Calculated properties

Task: estimate the DFT-PBEsol result for GaP ((001)-plane biaxial strain: -2.4%).
Answer: direction-averaged hole mass m_h (harmonic mean) 0.212 m0, shear modulus (VRH average) 53.51 GPa, E_VRH 135.4 GPa, E_strained − E_unstrained 10.93 meV/atom and mean in-plane stress (negative in compression) -3.710 GPa
When unstrained GaP (F-43m) is measured, the shear modulus is 56.5 GPa and the Young's modulus is 142 GPa. When unstrained GaP (zincblende, F-43m) is measured, the hole mass is 0.5 m_e (300 K).

Task: estimate the GLLB-SC result for ZnSe (external pressure of 0.5 GPa).
Answer: direction-averaged hole mass m_h (harmonic mean) 0.275 m0
When ZnSe (F-43m) at ambient pressure is measured, the hole mass is 0.6 m_e (density-of-states).

Task: estimate the DFT-PBEsol result for NaTl-type LiGa ((001)-plane biaxial strain: -3%).
Answer: unscreened plasma frequency along c 3.698 eV, ρ_0λ averaged over transport directions 32.23 10⁻¹⁶ Ω m², ρ_0λ along c 24.74 10⁻¹⁶ Ω m², E_strained − E_unstrained 6.330 meV/atom, mean in-plane stress (negative in compression) -2.588 GPa and ⟨v_F⟩ 5.976 10⁵ m/s

Task: estimate the DFT-PBEsol result for L12 ZrAl3 (space group Pm-3m).
Answer: mass per unit volume 4.231 g/cm3, mean distance to the closest neighbouring atom 2.880 Å, average distance from Zr to its 12 nearest neighbors 2.880 Å and average distance from Al to its 12 nearest neighbors 2.880 Å
In the lab, ZrAl3 (tetragonal, I4/mmm) shows a density of 4.1 g/cm³.

Task: estimate the DFT (LDA) result for gray tin (Sn) (external pressure of 2 GPa).
Answer: mean density of states in a window of roughly ±0.2 eV centred on E_F 0.037 states/eV per atom

Q: What does WC give for antifluorite Mg2Pb?
A: The average volume per atom is 27.0 Å^3/atom.
When it is measured, the volume is 26.38 Å³/atom (293 K, diffraction).

Q: What does rSCAN give for SnGeSSe (space group R3m) ((0001)-plane biaxial strain: +3%)?
A: The E_strained − E_unstrained is 10.06 meV/atom and the mean in-plane stress (negative in compression) is 2.245 GPa.

Task: estimate the EAM (force field) result for TaAl (space group Pm-3m).
Answer: average volume per atom 18.1 Å^3/atom

Task: estimate the DFT-PBE result for ordered Cd0.75Zn0.25S (space group P-4m2).
Answer: average volume per atom 24.5 Å^3/atom

Q: What does DFT-PBEsol give for delta-AuSn (space group P63/mmc) (+1% biaxial strain in the (11-20) plane)?
A: The e-ph coupling constant is 0.489 and the electron mean free path at room temperature is 10.46 nm.

Q: What does DFT-PBEsol give for GaN ((11-20)-plane biaxial strain: -1.6%)?
A: The static dielectric constant is 10.1.
Experiment gives unstrained GaN (2H, P63mc) a static permittivity of 8.9.

Task: estimate the WC result for ordered Ta0.5Nb0.5C (space group P4/mmm).
Answer: mean density of states in a window of roughly ±0.2 eV centred on E_F 0.335 states/eV per atom and ⟨v_F⟩ 8.605 10⁵ m/s